Computed values

Crystal & Space group & Theory & Result & measured \\
\hline
Sc$_{2}$AsSe & P4/mmm, no. 123 & r²SCAN & density 4.97 g/cm³; energy above competing phases 18 meV/atom; cohesive energy 5.11 eV/atom; states at Fermi level 0.38 per eV per atom & - \\
bismuth oxide & R$\bar{3}$m, no. 166 & PBE & volume 20.3 Å³/atom & Bi2O3 (P-421c): volume = 16.91 Å³/atom (diffraction) \\
Sr$_{3}$P$_{2}$S$_{8}$ & Cm, no. 8 & r²SCAN+rVV10 & volume 23.6 Å³/atom & - \\
BaBeTiO$_{4}$ & Cm, no. 8 & r²SCAN & volume 15.2 Å³/atom & - \\
InCr$_{3}$S$_{6}$ & R3, no. 146 & r²SCAN & formation energy -0.94 eV/atom & - \\
γ-TiFeH$_{2}$ & Cmmm, no. 65 & PBE & calculated band gap 0.00 eV & - \\
ilmenite-type MgSnO3 & R-3 & PBEsol, at 300 K with vibrations & volume at 300 K with vibrations by PBEsol 11.49 Å³ per atom & - \\
Cu(NO3)2 & C2/c & constrained RPA (on PBEsol's bands without spin) & repulsion U in the frontier d bands by constrained RPA 4.1 eV; ratio U/W of the frontier d bands by constrained RPA 3.08; ratio of the cost of moving an electron between two ions to its orbitals' spread by hopping 3.22 & - \\